Task: estimate the DFT (r2SCAN) result for WTeO6 (space group P6/mmm) (biaxial ε∥ = -1.2%, (11-20) plane).
Answer: average volume per atom 14.3 Å3/atom

Task: estimate the MACE-MPA-0 (machine-learned potential) result for IrLaMgGe2 (space group F222) (atomic ordering with F222 symmetry).
Answer: bulk elastic modulus 90 GPa

Task: estimate the hybrid DFT (HSE06) result for Mg2GdAu (space group I4/mmm).
Answer: magnetization M 0.00 μB per atom

Task: estimate the r2SCAN+SOC result for GaIn5As4Sb2 (space group P3m1).
Answer: calculated bandgap energy 0.00 eV

Task: estimate the hybrid DFT (HSE06) result for Ag2Au6InSb (space group C2).
Answer: density of states within about 0.2 eV of the Fermi energy 0.216 states/eV per atom

Task: estimate the SevenNet-0 (machine-learned potential) result for NaClF (space group I4/mmm).
Answer: average volume per atom 18.6 Å3/atom

Task: estimate the PBEsol+U result for ScNaTe2 (space group R-3m).
Answer: average volume per atom 28.1 Å3/atom

Q: What does SevenNet-l3i5 (machine-learned potential) give for SrCaTeO5 (space group Cm) (remark: without LO-TO splitting)?
A: The top zone-centre optical mode is 700 1/cm.

Task: estimate the EAM (force field) result for CuAuPt4Co2 (space group P4mm).
Answer: bulk elastic modulus 213 GPa

Task: estimate the hybrid DFT (HSE06) result for Rb3TaSeTe3 (space group Cmc21) (Cm order with 40% unlike pairs).
Answer: mass density 4.356 g/cm^3, average nearest-neighbour interatomic distance 2.899 Å, a-axis length 13.55 Å, lattice parameter b 11.24 Å and cell length c 9.001 Å

Q: What does GW (G0W0@r2SCAN) give for NbCuO3 (space group P2_1/c) (biaxial ε∥ = +1%, (001) plane)?
A: The calculated min. direct gap is 1.356 eV and the optical transition energy (median) is 4.465 eV.
As measured, unstrained NbCuO3 (C2/m) has a smallest direct gap of 2.09 eV (powder, diffuse reflectance).

Q: What does PBEsol+DMFT give for LTO CuLa2O4?
A: The largest persistent d-electron local moment in the paramagnet is 0.794 Bohr magnetons and the maximum equal-time d-shell moment is 0.919 Bohr magnetons.

Task: estimate the MACE-MPA-0 (machine-learned potential) result for Ga2Ti6C (space group Fm-3m).
Answer: lowest optical phonon frequency at Γ (imaginary shown as negative) 98.80 1/cm

Task: estimate the rev-vdW-DF2 result for ZnBaSb2 (space group P4/nmm) (biaxial ε∥ = +0.8%, (001) plane).
Answer: density of states within about 0.2 eV of the Fermi energy 0.162 states/eV per atom, E(ε) − E(0) 1.005 meV per atom and average in-plane stress (tensile positive) 0.627 GPa

Q: What does MACE-MPA-0 (machine-learned potential) give for SnLa3N2 (space group I4/mmm)?
A: The lowest optical phonon frequency at Γ (imaginary shown as negative) is 57.18 1/cm.

Task: estimate the r2SCAN+D3(BJ) result for Al6SbAs5 (space group R3) (remark: doubtful: it includes the strain energy of another functional's geometry).
Answer: ΔEf -0.52 eV/atom

Q: What does DFT (r2SCAN) give for wurtzite InAs (sheared by +2.25% between the [0001] and [1-100] axes) (remark: doubtful: the gap is so narrow that the bands may be crossed or inverted)?
A: The calculated bandgap energy is 0.12 eV.
When InAs (wurtzite, P63mc) is measured, the band gap is 0.48 eV (nanostructure, 10 K, polarized photocurrent spectroscopy).

Task: estimate the rVV10 result for HfMnSe4 (space group C2/m).
Answer: lowest optical phonon frequency at Γ (imaginary shown as negative) 54.80 1/cm

Q: What does DFT (PBEsol) give for In4GaAsSb4 (space group R3m) (+1.5% axial strain in the [0001] direction)?
A: The average volume per atom is 32.5 Å3/atom.

Task: estimate the PET-OMat-S (machine-learned potential) result for MnGe2 (space group C2/m).
Answer: ΔEf -0.04 eV/atom

Task: estimate the SCAN result for PdPt2La3Mg3 (space group P-62m).
Answer: density of states within about 0.2 eV of the Fermi energy 0.733 states/eV per atom

Task: estimate the DFT (r2SCAN) result for MnCu2Pt2 (space group R-3m) (remark: not the ground state).
Answer: elastic tensor component C13 118.3 GPa, elastic tensor component C33 291.0 GPa, elastic tensor component C44 55.45 GPa, largest atomic spin magnetic moment 3.827 Bohr magnetons, ν_VRH 0.332 and longitudinal sound speed in the polycrystalline material 4.483 km s⁻¹

Q: What does WC give for Pt5Ag (space group P4/mmm) (+1.6% biaxial strain in the (100) plane)?
A: The density of states within about 0.2 eV of the Fermi energy is 1.468 states/eV per atom.

Q: What does DFT (PBEsol) give for HgZn2Te3 (space group P1) (-1.2% axial strain in the [001] direction)?
A: The E(ε) − E(0) is 0.706 meV per atom and the stress along the uniaxial loading direction (positive for tension) is -0.705 GPa.